| formula | space group | case | method | result | experiment |
|---|---|---|---|---|---|
| Zr<sub>6</sub>AlGe | P-4, #81 | - | DFT (r2SCAN) | formation energy -0.4 eV per atom | - |
| GaSi<sub>3</sub> | Pmna, #53 | - | DFT (r2SCAN) | magnetic moment 0.0 μB per atom | - |
| Na<sub>3</sub>TbHfO<sub>5</sub> | C2/m, #12 | - | DFT (r2SCAN) | density 6.22 g/cm³; energy above competing phases 27 meV/atom | - |
| Al<sub>2</sub>TaO<sub>5</sub> | Pnnm, #58 | - | DFT (r2SCAN) | theoretical band gap 1.0 eV | - |
| Sc<sub>2</sub>HfSi | P-4, #81 | - | DFT (r2SCAN) | largest atomic moment 0.22 μB; magnetisation 0.00 T; size of the spin polarisation at Fermi level 0.00 %; lead of parallel spins over the best other order -8 meV per magnetic atom | - |
| TiMoFe<sub>4</sub> | F-43m, #216 | - | DFT (r2SCAN) | formation energy 0.0 eV per atom | - |
| In<sub>4</sub>Si | R-3m, #166 | - | DFT (r2SCAN) | volume 26 Å³ per atom | - |
| Cs3MnCl5 | I4/mcm | - | r2SCAN+U+rVV10 | bulk modulus 16 GPa | - |
| Nb<sub>8</sub>C | P-1, #2 | - | DFT (r2SCAN) | magnetic moment 0.0 μB per atom | - |
| nickel(II) orthosilicate spinel | - | (100) face | r2SCAN+U | ionization energy 6.8 eV | - |
| sinoite (disilicon dinitride oxide) | - | - | DFT (r2SCAN) | density 2.80 g/cm³; energy above competing phases -26 meV/atom; cohesive energy 6.18 eV/atom | density = 2.84 g/cm³ (sinoite, calculated from X-ray cell) |
| Cu<sub>4</sub>Co<sub>5</sub>Se<sub>8</sub> | P4/mmm, #123 | - | DFT (r2SCAN) | shear modulus 28 GPa; Young's modulus 72 GPa | - |
| CrMoF7 | P21 | - | r2SCAN+U+rVV10 | density 3.94 g/cm³; energy above competing phases 11 meV/atom | - |
| Ca2MoO4 | Fd-3m | - | DFT (r2SCAN) | largest atomic moment 0.97 μB; magnetisation 0.00 T; lead of parallel spins over the best other order -8 meV per magnetic atom | - |
| WO3 | P63cm | - | HSEsol | theoretical least direct gap 3.31 eV; theoretical band gap with spin-orbit coupling 3.18 eV; density 6.53 g/cm³; energy above competing phases 7 meV/atom | WO3 (P21/c): smallest direct gap = 3.5 eV (direct optical gap, photoelectrochemical), density = 7.16 g/cm³ (specific gravity); WO3 (phase not stated): band gap = 2.8 eV (orthorhombic) |
| Cd<sub>7</sub>Cr<sub>22</sub>S<sub>40</sub> | C2, #5 | (10-1) face | DFT (r2SCAN) | surface energy 0.8 J/m² | - |
| NiHf<sub>2</sub>O<sub>6</sub> | P2<sub>1</sub>2<sub>1</sub>2<sub>1</sub>, #19 | - | r2SCAN+U | magnetic moment 0.0 μB per atom | - |
| Ba3HfSe5 | P4/ncc | - | DFT (r2SCAN) | magnetic moment 0.0 μB per atom | - |
| NbVS<sub>3</sub> | P-3, #147 | - | r2SCAN+rVV10 | volume 17 Å³ per atom | - |
| Tm<sub>3</sub>ScS<sub>6</sub> | F222, #22 | - | DFT (r2SCAN) | bulk modulus 59 GPa | - |
| Ti3NbFe6Sb4 | Cmm2 | double counting: fixed, bands: r2scan, kelvin: 600 | r2SCAN+DMFT at 600 K with a fixed double counting, paramagnetic | paramagnet's gap by DMFT 0.0 eV; paramagnet's largest lasting local moment along one axis by DMFT 0.73 μB; largest instantaneous local moment along one axis by DMFT 1.74 μB | - |
| MgPdCu | Pnma, #62 | - | DFT (r2SCAN) | magnetic moment 0.0 μB per atom | - |
| TaTe4 | P4/nbm | - | r2SCAN+rVV10 | volume 29 Å³ per atom | TaTe4 (P4cc): volume = 28.89 Å³/atom (diffraction) |
| BaMnTaO5 | Pnma | - | r2SCAN+U | volume 14 Å³ per atom | - |